We ran r2SCAN+rVV10 on the (010) face of orthorhombic RuWNb2O8 (Cmmm) (10.3 Å film) and found that its electronic density of states near the Fermi level (within about 0.2 eV) is 0.521 states/eV per atom.
We ran DFT-PBEsol on a (110) thin film of Au2ScMg (about 9 Å thick, with Zn for the outermost Au) and found that its electronic density of states near the Fermi level (within about 0.2 eV) is 0.694 states/eV per atom.
When tetragonal Cr5V4 (I4/mmm) is calculated with HSEsol, the electronic density of states near the Fermi level (within about 0.2 eV) is 0.581 states/eV per atom.
We ran DFT-r2SCAN on trigonal Cu3NiCo2 (P3m1) and found that its electronic density of states near the Fermi level (within about 0.2 eV) is 0.651 states/eV per atom, its spin polarization around the Fermi energy is -54.55 %, its G_Hill is 71.00 GPa, its aggregate Young's modulus Y (VRH) is 188.6 GPa, its elastic tensor component C11 is 312.9 GPa and its elastic tensor component C12 is 164.1 GPa.
When a (001) film of Nb (about 14 Å thick, with Ti for the outermost Nb) is calculated with DFT-HSE06, the electronic density of states near the Fermi level (within about 0.2 eV) is 0.691 states/eV per atom, the spin polarization around the Fermi energy is 5.41 % and the largest atomic spin magnetic moment is 1.347 Bohr magnetons.
When the (100) face of tetragonal TiYGe (I4/mmm) (4.0 Å film) is calculated with DFT-r2SCAN, the electronic density of states near the Fermi level (within about 0.2 eV) is 0.637 states/eV per atom, the spin polarization around the Fermi energy is 54.59 % and the largest atomic spin magnetic moment is 1.204 Bohr magnetons.
We ran MGGAC on a (10-10) thin film of Sn3NiRu2Sc3 (about 13 Å thick (on the ordered crystal's own axes), with Hf for the outermost Sc) and found that its electronic density of states near the Fermi level (within about 0.2 eV) is 0.555 states/eV per atom.
We ran DFT-r2SCAN on the (10-11) face of rhombohedral Pt6Co7 (R-3m) (4.0 Å film) and found that its electronic density of states near the Fermi level (within about 0.2 eV) is 0.887 states/eV per atom, its spin polarization around the Fermi energy is -60.74 % and its largest atomic spin magnetic moment is 2.221 Bohr magnetons.
When a freestanding sheet of monoclinic MoNbS3Se (Pm) (2 layers) is calculated with rVV10, the electronic density of states near the Fermi level (within about 0.2 eV) is 0.628 states/eV per atom.
When a freestanding sheet of trigonal SnGeSe3 (P-31m) (1 layer) is calculated with r2SCAN+rVV10, the electronic density of states near the Fermi level (within about 0.2 eV) is 0.507 states/eV per atom.
When the (100) surface of Zr2Ta2WC5 (C2/m) (18.4 Å film) is calculated with DFT-HSE06, the electronic density of states near the Fermi level (within about 0.2 eV) is 0.209 states/eV per atom.
When the (10-10) face of hexagonal RhTiP (P-62m) (10.8 Å film) is calculated with DFT-r2SCAN, the electronic density of states near the Fermi level (within about 0.2 eV) is 0.878 states/eV per atom.
We ran DFT (LDA) on the (10-10) face of hexagonal GaMg2 (P-62m) (20.1 Å film) and found that its electronic density of states near the Fermi level (within about 0.2 eV) is 0.334 states/eV per atom.
When the (100) face of tetragonal NiCo2B (I-4) (8.4 Å film) is calculated with DFT-PBEsol, the electronic density of states near the Fermi level (within about 0.2 eV) is 1.108 states/eV per atom, the spin polarization around the Fermi energy is -55.23 % and the largest atomic spin magnetic moment is 1.586 Bohr magnetons.
We ran v2-sregTM on a (110) film of Sr2MgAu (about 8 Å thick (on the ordered crystal's own axes)) (remark: doubtful) and found that its electronic density of states near the Fermi level (within about 0.2 eV) is 0.945 states/eV per atom.
When the (100) face of monoclinic Mo3Ta4 (C2/m) (10.1 Å film) is calculated with DFT (LDA), the electronic density of states near the Fermi level (within about 0.2 eV) is 0.861 states/eV per atom.
When D1a Ni4Mo is calculated with DFT-r2SCAN, the electronic density of states near the Fermi level (within about 0.2 eV) is 0.983 states/eV per atom.
We ran DFT-r2SCAN on tetragonal Cu8Co (I4/mmm) and found that its electronic density of states near the Fermi level (within about 0.2 eV) is 0.325 states/eV per atom, its spin polarization around the Fermi energy is -9.83 % and its largest atomic spin magnetic moment is 1.848 Bohr magnetons.
We ran MS1 on orthorhombic PdPtMn2 (Pmmm) (remark: not the ground state) and found that its electronic density of states near the Fermi level (within about 0.2 eV) is 0.276 states/eV per atom, its ⟨v_F⟩ is 8.283 10⁵ m/s, its spin polarization around the Fermi energy is -11.41 % and its largest atomic spin magnetic moment is 4.044 Bohr magnetons. As measured, PdPtMn2 (L1_0 (CuAu-I type), Pt/Pd disordered, P4/mmm) has an ordered moment of 4.093 μB (for Mn, 296 K, neutron powder diffraction).
We ran DFT-r2SCAN on the (010) surface of HT-TiPtGe (Pnma) (7.7 Å film) and found that its electronic density of states near the Fermi level (within about 0.2 eV) is 0.722 states/eV per atom.
When a (001) thin film of WV (about 9 Å thick ({110} on the underlying cubic axes), with Ti for the outermost V) is calculated with DFT-PBEsol, the electronic density of states near the Fermi level (within about 0.2 eV) is 1.055 states/eV per atom.
When the (11-20) face of hexagonal AlRuTi4N2 (P-6m2) (5.9 Å film) is calculated with DFT-HSE06, the electronic density of states near the Fermi level (within about 0.2 eV) is 0.386 states/eV per atom.
When the (10-11) surface of Mn2Te3 (P63/mcm) (8.1 Å film) is calculated with DFT-PBEsol, the electronic density of states near the Fermi level (within about 0.2 eV) is 0.582 states/eV per atom, the spin polarization around the Fermi energy is -11.40 % and the largest atomic spin magnetic moment is 3.515 Bohr magnetons.
When a (110) thin film of Zr2AsN (about 8 Å thick ({100} on the underlying cubic axes), with P for the outermost As) is calculated with DFT-r2SCAN (remark: doubtful), the electronic density of states near the Fermi level (within about 0.2 eV) is 0.488 states/eV per atom.